Simulation summary

With DFT-PBEsol, we obtain for Mn$_3$Pt$_2$ (P4/mmm) (+1% uniaxial strain along [100]) (remark: not the ground state; doubtful) a magnetic moment of 1.79 μB per atom.
With DFT-PBEsol, we obtain for LaCo3Pd2 (Cmmm) (-3% uniaxial strain along [010]) a magnetic moment of 0.76 μB per atom.
With BEEF-vdW, we obtain for VAu (P4/nmm) a magnetic moment of 0.00 μB per atom.
Calculations on Co$_7$Ge (Fm$\bar{3}$m) with DFT (LDA) yield a magnetic moment of 0.00 μB per atom.
With DFT-HSE06, we obtain for Sr$_2$FeAgO$_6$ (R$\bar{3}$) a magnetic moment of 0.42 μB per atom.
Calculations on K2MnF2Cl4 (I4/mmm) with rMS-RPBEl yield a magnetic moment of 0.33 μB per atom.
In experiments on unstrained Co0.75Mn0.25 (alloy, Fm-3m), the saturation moment per atom is 0.5 μB (magnetisation). Calculations on MnCo$_3$ (R$\bar{3}$m) (on the lattice of RuCo3) with DFT-r2SCAN yield a magnetic moment of 2.31 μB per atom.
Calculations on LiInMn2Sn2 (Imma) with DFT-PBEsol (remark: doubtful: two programs disagree under PBEsol) yield a magnetic moment of 0.83 μB per atom.
Calculations on NaTiFeBiO$_6$ (R3) with DFT (LDA) yield a magnetic moment of 0.40 μB per atom.
With DFT-r2SCAN, we obtain for Er3As2S (P-3m1) (on the lattice of Sc3As2S) (remark: doubtful: the cell isn't fully relaxed) a magnetic moment of 1.44 μB per atom.
With DFT-PBEsol, we obtain for Co4N (Pm-3m) (+2% uniaxial strain along [111]) a magnetic moment of 1.24 μB per atom.
With DFT (LDA), we obtain for MgPt$_2$Ni (Cmmm) a magnetic moment of 0.00 μB per atom.
Calculations on FeN$_2$ (Pnnm) (on the lattice of RuN2) with DFT-r2SCAN yield a magnetic moment of 0.81 μB per atom.
With DFT (LDA), we obtain for CrTiSi$_3$C$_5$ (P3m1) (+0.5% biaxial strain in the (0001) plane) a magnetic moment of 0.20 μB per atom.
With DFT-PBEsol, we obtain for La$_2$Mn$_2$O$_3$S$_2$ (I4/mmm) a magnetic moment of 0.00 μB per atom.
With DFT-PBEsol, we obtain for FeMn$_3$Al$_2$ (P4/mmm) (remark: doubtful: two programs disagree under PBEsol) a magnetic moment of 0.86 μB per atom.
Calculations on Ti$_4$NbCo$_5$ (P4/mmm) with DFT-r2SCAN yield a magnetic moment of 0.45 μB per atom.
With TASK, we obtain for MnTa2O6 (C2/m) (on the lattice of MnV2O6) a magnetic moment of 0.56 μB per atom.
Calculations on ZnNi$_5$V$_4$O$_{16}$ (C2/m) with DFT-PBEsol yield a magnetic moment of 0.38 μB per atom.
With DFT-r2SCAN, we obtain for VCrPt$_4$ (Pmmm) (remark: doubtful) a magnetic moment of 0.24 μB per atom.
With DFT-r2SCAN, we obtain for GdIr$_2$Ga$_2$ (I4/mmm) a magnetic moment of 1.45 μB per atom.
With WC, we obtain for Ti$_2$Nb$_3$N$_5$ (P$\bar{6}$m2) a magnetic moment of 0.00 μB per atom.
Calculations on CoPtF$_6$ (R$\bar{3}$) (+1.6% biaxial strain in the (10-10) plane) with DFT-r2SCAN yield a magnetic moment of 0.38 μB per atom.
With DFT-r2SCAN, we obtain for Heusler-type Mn$_3$Si (-3.6% uniaxial strain along [001], other dimensions held) a magnetic moment of 0.75 μB per atom.
Calculations on SrMoF6 (P312) (+0.8% biaxial strain in the (11-20) plane) with mBJ yield a magnetic moment of 0.25 μB per atom.
Calculations on CuF (I4/mmm) with r2SCAN+rVV10 yield a magnetic moment of 0.04 μB per atom.
With AM05, we obtain for La$_3$FeRu$_2$Co$_6$ (C2/m) a magnetic moment of 0.69 μB per atom.
With TM, we obtain for Gd$_3$ScC (Pm$\bar{3}$m) a magnetic moment of 4.67 μB per atom.
Calculations on TaFeRu2 (P4/mmm) with DFT (LDA) yield a magnetic moment of 0.37 μB per atom.
Calculations on VPdPt$_2$ (P4/mmm) with DFT-r2SCAN yield a magnetic moment of 0.33 μB per atom.
With vdW-DF-cx, we obtain for VFe$_4$Pd (F$\bar{4}$3m) (remark: doubtful) a magnetic moment of 1.10 μB per atom.
With AM05, we obtain for Zr$_2$VAl$_3$ (R$\bar{3}$m) a magnetic moment of 0.00 μB per atom.